Calculated properties

With HSE06 hybrid DFT, we obtain for CaSnO3 (R-3) (+2% biaxial strain in the (0001) plane) a computed electronic band gap of 4.46 eV. Experiment gives unstrained CaSnO3 (R-3) a band gap of 4.4 eV (powder, optical absorption).
Calculations on Mg2CoAl3 (P63/mmc) with HISS+SOC yield a computed electronic band gap of 0.00 eV.
Calculations on NiPt4 (C2/m) with HSE06 hybrid DFT yield a computed electronic band gap of 0.00 eV.
Calculations on L10 VPt with optB88-vdW yield a computed electronic band gap of 0.00 eV.